First-principles data

cubic Sc3CoN in Pm-3m
functional: HSE06 hybrid DFT
cell volume per atom: 16.9 Å³ per atom

PtIn4 in Pm-3m
functional: r2SCAN meta-GGA
cell volume per atom: 27.8 Å³ per atom

InSiTe3 in P-31m, -0.8% uniaxial strain along [1-100]
functional: MACE-MPA-0+D3(BJ) (machine-learned potential)
cell volume per atom: 30.7 Å³ per atom

monoclinic ordered In0.25Al0.75P0.5Sb0.5 in C2
functional: r2SCAN meta-GGA
cell volume per atom: 25.8 Å³ per atom

monoclinic C2H3AgClN in P2_1/m, P = 4.5 GPa
functional: HSE06+D3(BJ)
cell volume per atom: 11.1 Å³ per atom

trigonal ordered Hg0.5Zn0.5S0.5Se0.5 in P3m1
functional: Stillinger-Weber (force field)
cell volume per atom: 23.8 Å³ per atom

cubic Na2KSb in Fm-3m
functional: DFT (PBEsol)
cell volume per atom: 28.2 Å³ per atom

tetragonal CoP in I4_1md
functional: r2SCAN meta-GGA
cell volume per atom: 11.7 Å³ per atom
measured: CoP (Pnma): volume = 11.66 Å³/atom (diffraction)

orthorhombic Ta3HfN4 in Pmmm
functional: PET-OMAD-S (machine-learned potential)
cell volume per atom: 10.6 Å³ per atom

hexagonal AlPdTi in P6_3/mmc, +1% biaxial strain parallel to (0001)
functional: r2SCAN meta-GGA
cell volume per atom: 15.4 Å³ per atom

rhombohedral ordered In0.25Ga0.75P0.5Sb0.5 in R3m
functional: r2SCAN meta-GGA
cell volume per atom: 25.8 Å³ per atom

tetragonal ordered SrMgSi0.5Ge0.5 in P4mm
functional: DFT (PBEsol)
cell volume per atom: 25.4 Å³ per atom

rhombohedral SnInAu in R-3m
functional: DFT (PBEsol)
cell volume per atom: 24.0 Å³ per atom

tetragonal NiIr4 in I4/m
functional: HSE06 hybrid DFT
cell volume per atom: 13.4 Å³ per atom

monoclinic Sn2ZrS2Se4 in C2/m, P = 1 GPa
functional: rev-vdW-DF2
cell volume per atom: 24.8 Å³ per atom

double perovskite InBa2SbO6
functional: HSE06 hybrid DFT
cell volume per atom: 14.2 Å³ per atom